{"compound": "ScPd₂Ga", "space_group": "Fm-3m", "observed": "volume = 15.97 Å³/atom (diffraction)", "method": "DFT-LDA", "volume per atom [Å3/atom]": 15.1}